Calculated properties

ordered Hg₀.₈Zn₀.₂S [I4̄m2], (100) face, film 6.1 angstroms in thickness
functional: DFT (PBEsol)
surface energy σ: 0.3 J m-2

PdCuGa [I4mm]
functional: PET-MAD-S 1.6 (machine-learned potential)
C11: 128.6 GPa
C12: 131.2 GPa
C13: 119.2 GPa
C33: 183.4 GPa
C44: 62.61 GPa

TiSi₂ [P3₂12], Li substitutional on Si, 1 in every 18 substituted
functional: DFT (PBEsol)
DOS within ~0.4 eV of E_F: 0.506 states/eV per atom

ordered BaMg₀.₂₅Zn₀.₇₅Ge [Imm2]
functional: r2SCAN meta-GGA
heat of formation: -0.6 eV atom⁻¹

Au₅Zn₂Ga₂, film with its surfaces parallel to the (001) planes, about 10 Å thick, orientation given in the ordered crystal's axes, with copper in place of the outermost gold
functional: DFT (PBEsol)
work function: 4.3 eV

Pr₂O₂Te [I4/mmm], (100) face, film 4.0 angstroms in thickness
functional: DFT (PBEsol)
computed E_g: 0.0 eV
experimental value: Pr2O2Te (I4/mmm): optical gap = 2.6 eV (roughly, at an unstated temperature, from a diffuse-reflectance Tauc plot, on a powder)

Ti₄V₂C₃N₃ [P3m1]
functional: r2SCAN meta-GGA
heat of formation: -1.3 eV atom⁻¹

ErCuSi [P63/mmc], Lu substituting for Er, 1 in 8
functional: HSEsol
remark: doubtful
DOS within ~0.4 eV of E_F: 0.264 states/eV per atom

VPt₄ [C2/m], W substitutional on vanadium, 1 in every 6 substituted
functional: PET-OMat-S (machine-learned potential)
ΔE_sub: 0.4 eV

Au₃AgIn₅ [I4̄m2], (100) face, film 4.6 angstroms in thickness
functional: HSE06 hybrid DFT
remark: doubtful
work function: 4.2 eV

WMo₂Se₃Te₃ [Cm]
functional: rev-vdW-DF2
hole effective mass m_h* harmonically averaged over directions: 1.215 m_0

ordered Ba₀.₅Ca₀.₅MgBi₂ [Imma]
functional: HSE06 hybrid DFT
remark: doubtful: it includes the strain energy of another functional's geometry
excess enthalpy over a mechanical mixture of P4/nmm BaMgBi₂ and P4/nmm CaMgBi₂: -3.163 meV/atom

CoNi₂Te₂ [Ibam], (010) face, film 15.5 angstroms in thickness
functional: MACE-MPA-0 (machine-learned potential)
surface energy σ: 0.2 J m-2

LaPt2Ge [Cmcm]
functional: PET-OMat-S (machine-learned potential)
atomic volume: 21 Å3/atom

ordered Ga₂.₅Al₁.₅N₃P [Cm], B substitutional on Al (site 3 of 3), 1 in every 6 substituted
functional: r2SCAN meta-GGA
ΔE_sub: 2.7 eV

In₃AsS₃ [Cm], (010) face, film 4.0 angstroms in thickness
functional: DFT-LDA
remark: doubtful
EA: 4.6 eV